Simulation summary

According to vdW-DF-cx, orthorhombic SrLiAs [Pnma] has a V/N of 23 Å³ per atom. As measured, it has a volume of 23.13 Å³/atom (295 K, diffraction).

At the r²SCAN level, orthorhombic Sn₇Zr₃O₂₀ [Cmmm] shows a V/N of 12 Å³ per atom.

According to r²SCAN, monoclinic In₅Pt₂Sc₄ [P2/m] has a V/N of 21 Å³ per atom.

At the r²SCAN level, orthorhombic In₂IrMg [Cmcm] shows a V/N of 20 Å³ per atom.

At the r²SCAN level, La3AsS2 [Immm] shows a V/N of 27 Å³ per atom.

According to r²SCAN, Sc3Cu2Hg4 [P-6] has a V/N of 19 Å³ per atom.

At the HSE level, orthorhombic Rb₂SiAs₂ [Ibam] shows a V/N of 33 Å³ per atom.

According to r²SCAN+rVV10, tetragonal Ni₂B [I4/mcm] has a V/N of 8 Å³ per atom. In the lab, it shows a volume of 8.82 Å³/atom (diffraction).

According to r²SCAN, orthorhombic AlMn₅ [Cmmm] (no spin) has a V/N of 11 Å³ per atom.

According to HSE, orthorhombic GaZn₃AgS₅ [C222₁] has a V/N of 21 Å³ per atom.

At the GGA-PBEsol level, tetragonal NbYSi [P4/nmm] shows a V/N of 20 Å³ per atom.

At the r²SCANh level, cubic WNa₂O₄ [Fd-3m] shows a V/N of 13 Å³ per atom. Measurements on WNa2O4 (Fd-3m) find a volume of 13.59 Å³/atom (298 K, diffraction).

At the r²SCAN level, cubic Ni₆La₆P₁₇ [I-43m] shows a V/N of 18 Å³ per atom.

At the r²SCAN+rVV10 level, monoclinic PSe₂ [P2₁] shows a V/N of 25 Å³ per atom.

At the r²SCAN level, tetragonal ReRbO₄ [I4₁/a] shows a V/N of 19 Å³ per atom.

At the HSE06+D3 level, rhombohedral AlZnAsS [R3m] shows a V/N of 21 Å³ per atom.

According to r²SCAN+rVV10, Ag3PTe4 [Pmn21] has a V/N of 30 Å³ per atom.

According to r²SCAN, monoclinic CdSe₂O₅ [C2/c] has a V/N of 15 Å³ per atom. Experiment gives it a volume of 14.89 Å³/atom (298 K, diffraction).

According to PBE0, scheelite-type ZnCaF₄ has a V/N of 13 Å³ per atom. As measured, it has a volume of 13.00 Å³/atom (diffraction).

According to r²SCAN, cubic BiInTi₆ [Pm-3] has a V/N of 19 Å³ per atom.

According to r²SCAN, tetragonal Ag₂Mg₄Ca [P4₂/mnm] has a V/N of 23 Å³ per atom.

According to r²SCAN+D4, monoclinic GaN₂H₆F₃ [C2/m] has a V/N of 8 Å³ per atom.

At the r²SCAN+rVV10 level, orthorhombic ZrCuCsS₃ [Cmcm] shows a V/N of 24 Å³ per atom.

According to r²SCAN, orthorhombic VMn₂O₅ [Pnma] has a V/N of 12 Å³ per atom.